Computed values

crystal & symmetry & case & functional & result & lab value \\
\hline
triclinic Zn₅HgTe₆ & No. 1 & - & PBEsol & onset energy of strong light absorption (abs. coeff. 10/μm) 1.652 eV; reflectance at 589 nm 48.34 %; refractive index at 589 nm 5.045; refractive index at 193 nm 1.055; extinction coefficient at 193 nm 2.146 & - \\
monoclinic W₃Se₃S₂Te & No. 8 & - & r2SCAN+rVV10 & onset energy of strong light absorption (abs. coeff. 10/μm) 1.939 eV; reflectance at 589 nm 39.60 %; refractive index at 589 nm 4.303; extinction coefficient at 589 nm 0.610; refractive index at 193 nm 2.159; extinction coefficient at 193 nm 2.327 & - \\
gamma-Ge3N4 & Fd-3m & -2.4% biaxial strain in the (110) plane, other dimensions held & mBJ & onset energy of strong light absorption (abs. coeff. 10/μm) 5.678 eV; reflectance at 589 nm 15.18 %; refractive index at 589 nm 2.276; extinction coefficient at 589 nm 0.000; refractive index at 193 nm 2.942; extinction coefficient at 193 nm 0.393 & unstrained Ge3N4 (Fd-3m): refractive index = 2.4 (Brillouin scattering combined with laser ultrasonics) \\
HfSn3O8 & P422 & - & DD-PBE0+SOC & onset energy of strong light absorption (abs. coeff. 10/μm) 4.848 eV; reflectance at 589 nm 12.02 %; refractive index at 589 nm 2.062; extinction coefficient at 589 nm 0.000; refractive index at 193 nm 2.445; extinction coefficient at 193 nm 0.483 & - \\
CaH2 & Fm-3m & - & HSE06 & onset energy of strong light absorption (abs. coeff. 10/μm) 4.498 eV; reflectance at 589 nm 9.461 %; refractive index at 589 nm 1.888; extinction coefficient at 589 nm 0.000; refractive index at 193 nm 1.454; extinction coefficient at 193 nm 1.056 & - \\
chalcopyrite CuBSe₂ & - & ε_biax = -4.5% in the (001) plane & HSE06 & onset energy of strong light absorption (abs. coeff. 10/μm) 3.604 eV; reflectance at 589 nm 23.72 %; refractive index at 589 nm 2.899; extinction coefficient at 589 nm 0.000; refractive index at 193 nm 2.392; extinction coefficient at 193 nm 1.862 & - \\
andalusite (Al₂SiO₅) & - & under an applied pressure of 16 GPa & GW (G0W0 from HSE06) & onset energy of strong light absorption (abs. coeff. 10/μm) 10.39 eV; reflectance at 589 nm 4.590 %; refractive index at 589 nm 1.545; extinction coefficient at 589 nm 0.000; refractive index at 193 nm 1.617; extinction coefficient at 193 nm 0.000 & Al2SiO5 (andalusite, Pnnm) at ambient pressure: refractive index = 1.64 (at 589 nm, single value) \\
Zn5HgSe3Te3 & P3m1 & at 1 GPa & r2SCAN & onset energy of strong light absorption (abs. coeff. 10/μm) 2.855 eV; reflectance at 589 nm 24.98 %; refractive index at 589 nm 2.981; extinction coefficient at 589 nm 0.215; refractive index at 193 nm 1.954; extinction coefficient at 193 nm 2.241 & - \\
Ni2In-type SrF2 & P63/mmc & at 12 GPa & PBEsol & onset energy of strong light absorption (abs. coeff. 10/μm) 7.769 eV; reflectance at 589 nm 6.373 %; refractive index at 589 nm 1.675; extinction coefficient at 589 nm 0.000; refractive index at 193 nm 1.851; extinction coefficient at 193 nm 0.000 & SrF2 (C1, Fm-3m) at ambient pressure: refractive index = 1.442 (at 589 nm) \\
orthorhombic CsAg₂CdF₅ & No. 71 & - & r2SCAN & onset energy of strong light absorption (abs. coeff. 10/μm) 4.797 eV; reflectance at 589 nm 6.828 %; refractive index at 589 nm 1.708; extinction coefficient at 589 nm 0.004; refractive index at 193 nm 1.788; extinction coefficient at 193 nm 0.391 & - \\
Mg3N2 & P-3m1 & - & HSE12s & onset energy of strong light absorption (abs. coeff. 10/μm) 4.036 eV; reflectance at 589 nm 14.18 %; refractive index at 589 nm 2.208; extinction coefficient at 589 nm 0.000; refractive index at 193 nm 2.353; extinction coefficient at 193 nm 1.122 & Mg3N2 (Ia-3): refractive index = 2.3 (film, at 886 nm, spectroscopic ellipsometry) \\
LiNbCoAl & F-43m & - & HSE06 & onset energy of strong light absorption (abs. coeff. 10/μm) 1.769 eV; reflectance at 589 nm 55.62 %; refractive index at 589 nm 6.440; extinction coefficient at 589 nm 1.642; refractive index at 193 nm 1.690; extinction coefficient at 193 nm 2.081 & - \\
monoclinic ordered HgSe₀.₇₅S₀.₂₅ & No. 9 & - & HSE06+D3(BJ) & onset energy of strong light absorption (abs. coeff. 10/μm) 2.819 eV; refractive index at 589 nm 3.178; extinction coefficient at 589 nm 0.012; refractive index at 193 nm 1.504; extinction coefficient at 193 nm 2.104 & - \\
cubic LiTiPtGa & No. 216 & - & HSE06 & onset energy of strong light absorption (abs. coeff. 10/μm) 2.139 eV; reflectance at 589 nm 52.89 %; refractive index at 589 nm 6.319; extinction coefficient at 589 nm 0.286; refractive index at 193 nm 2.173; extinction coefficient at 193 nm 2.833 & - \\
In2MoWN6 & R3 & - & HSE06 & onset energy of strong light absorption (abs. coeff. 10/μm) 2.826 eV; reflectance at 589 nm 30.76 %; refractive index at 589 nm 3.490; extinction coefficient at 589 nm 0.000; refractive index at 193 nm 1.948; extinction coefficient at 193 nm 1.474 & - \\
orthorhombic K₂CuAgHf₂Te₆ & No. 38 & - & r2SCAN & onset energy of strong light absorption (abs. coeff. 10/μm) 1.583 eV; reflectance at 589 nm 39.28 %; refractive index at 589 nm 3.755; extinction coefficient at 589 nm 1.459; extinction coefficient at 193 nm 1.866 & - \\